crystal & symmetry & system & method & remark & result & experimental value \\
\hline
Zn$_2$Ca$_2$OSe$_2$F$_2$ & I4/mmm & - & DFT-PBEsol & doubtful: two programs disagree under PBEsol & extraordinary minus ordinary refractive index -0.244 & - \\
ordered Ba$_{0.5}$Ca$_{0.5}$O & P4/mmm, no. 123 & - & SCAN+rVV10 & - & average volume per atom 17.8 A^3/atom & - \\
NaLi2O9 & Imm2 & - & DFT-PBEsol & without LO-TO splitting & highest optical phonon frequency at Γ 1085 cm^-1 & - \\
Nb$_2$Zr$_2$CO$_3$ & Cmmm & using the Zr$_2$Nb$_2$CN$_3$ cell parameters & HSEsol & - & electronic DOS in a window of about ±0.2 eV centered on the Fermi energy 0.351 states/eV per atom & - \\
Bi$_3$Al$_5$Se$_3$ & Pmm2 & - & DFT-r2SCAN & - & effective mass of electrons 0.10 mₑ & - \\
SnCdMg$_2$S$_4$ & R3m & - & PET-MAD-S 1.6 (machine-learned potential) & - & Hill shear modulus 38.24 GPa; isotropic Young's modulus in the Voigt–Reuss–Hill (VRH) scheme 97.55 GPa; single-crystal elastic constant C11 120.1 GPa; single-crystal elastic constant C12 44.64 GPa; single-crystal elastic constant C13 48.20 GPa; single-crystal elastic constant C33 130.6 GPa & - \\
GaAgS$_2$ & Cc & - & DFT-r2SCAN & without LO-TO splitting & highest optical phonon frequency at Γ 359 cm^-1 & GaAgS2 (I-42d): highest zone-centre phonon 368.3 cm⁻¹ (E(TO) mode) \\
HgCd$_3$Mg$_2$Se$_6$ & P3m1 & - & DFT-HSE06 & - & calculated E$_g$^dir 1.329 eV & - \\
K$_4$STe & R$\bar{3}$m & - & DFT-PBEsol & - & softest optical mode frequency at q = 0 (negative if unstable) 53.18 cm^-1; mean high-frequency relative permittivity 3.401; average κ$_L$ at 300 K 1.179 W/m-K; phonon thermal conductivity κ$_{ph}$ in the plane normal to c at 300 K 1.175 W/m-K; lattice thermal conductivity in the c direction at 300 K 1.186 W/m-K; average lattice thermal conductivity of the isotopically pure crystal at 300 K 1.183 W/m-K & - \\
MoPt2-type CrNi2 & Immm & - & OFR2 & - & average volume per atom 10.5 A^3/atom & - \\
Hg$_4$Cd$_2$Se$_5$S & Cm & - & HSEsol & - & calculated E$_g$ 0.40 eV & - \\
Ti3WO8 & Immm & - & HSE12 & - & average volume per atom 10.5 A^3/atom & - \\
VAl$_3$Fe$_6$Si$_2$ & Cmmm & uniaxially strained by +1.6% along [001], zero transverse strain & PET-OMat-S (machine-learned potential) & - & E$_{strain}$ 3.062 meV atom⁻¹; longitudinal stress in uniaxial tension (+) or compression (−) 5.357 GPa & - \\
TlLiS & P3m1 & - & SCAN+rVV10 & - & directionally averaged hole effective mass (harmonic mean) 0.414 mₑ & - \\
Ga$_2$In$_2$PAs$_3$ & P3m1 & P = 4 GPa & DFT-r2SCAN & without LO-TO splitting & highest optical phonon frequency at Γ 350 cm^-1 & - \\
W$_7$Ti$_2$ & P$\bar{3}$m1 & - & PBEsol+DMFT & - & calculated E$_g$ 0.00 eV & - \\
Ag$_2$RhCoTe$_8$ & C2/m & - & PBEsol+DMFT & - & largest long-lived d-shell local moment in the paramagnetic state 0.103 μB; largest equal-time local magnetic moment of any d shell 1.345 μB; mass enhancement m*/m 1.075 & - \\
Ga$_3$Tl$_3$SeS$_2$Te$_3$ & P1 & P = 3 GPa & rVV10 & - & average volume per atom 25.8 A^3/atom & - \\
Mg$_3$CaSe$_4$ & Cm & uniaxially strained by -3.6% along [010], zero transverse strain & DFT-r2SCAN & - & E$_{strain}$ 7.676 meV atom⁻¹; longitudinal stress in uniaxial tension (+) or compression (−) -2.458 GPa & - \\
γ-AlTi & - & - & DFT-r2SCAN & without LO-TO splitting & highest optical phonon frequency at Γ 317 cm^-1 & - \\
antiperovskite Ca3SnO & Pm-3m & +2.25% biaxial strain in the (110) plane & PBEsol+SOC & - & calculated E$_g$ 0.00 eV & - \\
Zn$_5$Ag & P$\bar{6}$2m & - & DFT-PBEsol & without LO-TO splitting & highest optical phonon frequency at Γ 214 cm^-1 & - \\
Cd$_2$HgSSe$_2$ & P3m1 & - & Stillinger-Weber (force field) & - & single-crystal elastic constant C44 26.22 GPa; Poisson's ratio ν$_H$ in the Hill approximation 0.277; isotropic aggregate V$_P$ 3.853 km/s; transverse elastic wave velocity in the polycrystal 2.141 km/s; elastic Debye temperature θ$_D$ 237.1 K & - \\
PbSr$_3$S$_4$ & Pm$\bar{3}$m & - & DFT (LDA) & - & elastic Debye temperature θ$_D$ 303.1 K & - \\
SnSr$_2$S$_3$ & C2/c & - & DFT-r2SCAN & - & average volume per atom 27.0 A^3/atom & - \\
ZrHfS$_2$Te$_2$ & P3m1 & - & r2SCAN+rVV10 & - & D$_{calc}$ 5.999 g/cm^3; average nearest-neighbour interatomic distance 2.668 Å; cell length a 3.819 Å; unit cell dimension c 12.91 Å; mean Zr-site bond distance (CN = 6) 2.735 Å & - \\
MgCdS$_2$ & R3m & - & DFT-PBEsol & without LO-TO splitting & highest optical phonon frequency at Γ 368 cm^-1 & - \\
NbPd2 & C2/m & - & PET-OMat-S (machine-learned potential) & - & average volume per atom 16.0 A^3/atom & - \\
SnRuHf & F$\bar{4}$3m & - & HISS+SOC & - & calculated E$_g$ 0.00 eV & - \\
AgKCsF$_5$ & Pmmm & - & PET-MAD-S 1.6 (machine-learned potential) & - & average volume per atom 19.9 A^3/atom & - \\
Na2ZnSnSTe3 & Cm & on the lattice of Ag2ZnSnSTe3 & r2SCAN+SOC & - & calculated E$_g$ 0.73 eV & - \\
AlY$_3$N & Pm$\bar{3}$m & - & DFT-PBEsol & - & electronic DOS in a window of about ±0.2 eV centered on the Fermi energy 0.382 states/eV per atom; Hill shear modulus 71.34 GPa; isotropic Young's modulus in the Voigt–Reuss–Hill (VRH) scheme 171.2 GPa; single-crystal elastic constant C11 199.8 GPa; single-crystal elastic constant C12 42.83 GPa; single-crystal elastic constant C44 66.94 GPa & - \\